{"formula": "ordered GeS₀.₅Se₀.₅", "sg": "P2₁/c, monoclinic", "case": "two-dimensional structure, 2 layers", "xc": "rev-vdW-DF2", "ionization potential [eV]": 4.96, "lab value": "GeS0.5Se0.5 (alloy, Pnma): ionisation energy = 5.6 eV (XPS)"}
{"formula": "AsGaInSb", "sg": "Cm, monoclinic", "case": "(010)-oriented surface, 6.5 Å film", "xc": "DFT (LDA)", "ionization potential [eV]": 4.96}